DFT results

Calculations on monoclinic Co1 Ni3 Te8 (C2/m) with r²SCAN yield a total magnetic moment per atom of 0.00 Bohr magnetons per atom.
Calculations on a substitutional P impurity at the S site in tetragonal Ag1 Cu1 Ga1 In1 S4 (I-4) with r²SCAN+rVV10, against HSE06's band edges yield an acceptor level above the VBM of 0.88 eV and a trap depth of the deepest defect level, relative to the nearest band edge of 0.74 eV.
With r²SCAN, we obtain for BaPdSnSe4 (I4/mcm) a mass density of 5.47 g/cm³, a cohesive energy Ec of 3.27 eV/atom and a density of states at the Fermi level of 0.586 per eV per atom.
With r²SCAN, we obtain for monoclinic C4 Nb1 Ta1 Ti2 (P2/c) a cell volume per atom of 10.7 Å3/atom.
Calculations on rhombohedral cuprous hexafluorophosphate (CuPF6) (R-3) with HSE06 yield a theoretical minimum direct energy gap of 3.86 eV.
With r²SCAN+rVV10, we obtain for orthorhombic Be1 F4 Mg1 (Cmcm) a mass density of 2.92 g/cm³, an E_compound − E_competing phases of 33 meV atom⁻¹ and a cohesive energy Ec of 5.21 eV/atom.
With PBEsol, we obtain for the (001) surface of TaGaAs (P4/nmm) a work function Φ of 4.94 eV.
Calculations on trigonal potassium aluminum double tungstate (KAlW2O8) (P-3m1) with r²SCAN yield a formation enthalpy of -2.55 eV/atom.
With r²SCAN, we obtain for tetragonal Br1 Cd1 Cl2 Rb1 (P4/mbm) a high-frequency dielectric constant ε∞ (r2SCAN) of 3.27.
With the study of doping limits (r²SCAN, against HSE06's band edges), we obtain for rhombohedral Rb1 S1 Se1 Y1 (R3m) a p-type dopability limit above the valence band edge of -0.14 eV, a CBM energy minus n-type Fermi-level pinning energy of -0.75 eV and a larger of the n-type and p-type doping limits of -0.14 eV.
Calculations on rhombohedral As1 Ga2 In2 O10 Tl1 (R-3) with r²SCAN+rVV10 yield an incompressibility of 158 GPa.
Calculations on tetragonal Nb1 W4 (I4/m) with r²SCAN yield a cell volume per atom of 16.3 Å3/atom.
Calculations on monoclinic Al1 Cu1 S4 Zn2 (Pc) with r²SCAN yield a cell volume per atom of 19.0 Å3/atom.
With r²SCAN, we obtain for monoclinic K1 O5 Tl3 U1 (Cm) a formation enthalpy of -1.98 eV/atom.
With HSE06, we obtain for α-Si3N4 (P31c) a theoretical minimum direct energy gap of 6.21 eV, a mass density of 3.19 g/cm³ and an E_compound − E_competing phases of -509 meV atom⁻¹. In experiments on Si3N4 (P31c), the optical gap is 5.6 eV (powder, diffuse reflectance edge) and the density is 3.18 g/cm³ (α, x-ray diffraction).
With HSE06, we obtain for monoclinic Al1 Ga3 N4 (P2_1/m) (carriers: holes) (remark: or more) a HSE06 hole effective mass along the heaviest direction of 50 m_0.
With r²SCAN+rVV10, we obtain for monoclinic Ag1 Al1 Be1 Te3 (Cc) a cell volume per atom of 27.4 Å3/atom.
With r²SCAN, we obtain for a neutral Se-site vacancy in orthorhombic Pd3 Se1 (Cmcm) (Se-rich) a ΔEf of 2.78 eV.
Calculations on a 15R-carborundum(11-20) slab with r²SCAN yield a surface energy γ of 3.07 J m⁻². Experimentally, SiC (hexagonal, P63mc) has a mean surface energy of 3 J/m².
With r²SCAN+U, we obtain for tetragonal Ba2 Hf1 O4 (I4/mmm) a mass density of 7.34 g/cm³ and an E_compound − E_competing phases of -10 meV atom⁻¹.
Calculations on orthorhombic Cd1 Co1 S2 (Pna2_1) with r²SCAN+rVV10 yield a mass density of 4.61 g/cm³ and a cohesive energy Ec of 3.73 eV/atom.
With r²SCAN, we obtain for a neutral O-site vacancy in double perovskite NaLa2OsO6 a change in net spin moment caused by a single vacancy of 0.00 μ_B.
With r²SCAN, we obtain for an orthorhombic Mg1 O2 Zn1(2 1 0) slab (Pna2_1) a surface energy γ of 1.35 J m⁻².
Calculations on a trigonal Au1 In3 Rh1(10-10) slab (P3m1) with learned potential, on a structure that it relaxed and DFT didn't yield an adsorption energy of CO predicted by a machine-learned interatomic potential on its own optimized structure, with no DFT optimization of -0.89 eV.
With r²SCAN+rVV10, we obtain for Mg8Ga11Sn8As27 (I-4m2) a formation enthalpy of -0.37 eV/atom.
Calculations on tetragonal Al2 Cu1 N4 P1 (I-4) with r²SCAN yield a formation enthalpy of -0.95 eV/atom.
Calculations on tetragonal Ba1 Ge1 Ru3 Sc4 (P4/nmm) with r²SCAN yield an elastic shear modulus of 36 GPa and a Young's modulus E of 93 GPa.
With r²SCAN, we obtain for the (001) surface of Sc4Mg3Si2 (P2/m) a surface energy γ of 1.05 J m⁻².
With HSE06, we obtain for tetragonal Cd1 Hf1 Mg1 Te4 (I-4) a theoretical Eg of 2.00 eV.
Calculations on the (0001) surface of NaLiO (P63/mmc) with r²SCAN (remark: may be polar) yield a surface energy γ of 1.53 J m⁻².
Calculations on tetragonal Li4 Mn2 O8 Sn1 Ti1 (P4_122) with r²SCAN+U yield an elastic shear modulus of 54 GPa and a Young's modulus E of 139 GPa.
Calculations on rhombohedral Cl3 Ge1 H4 P1 (R3m) with r²SCAN+rVV10 yield a theoretical Eg of 2.18 eV.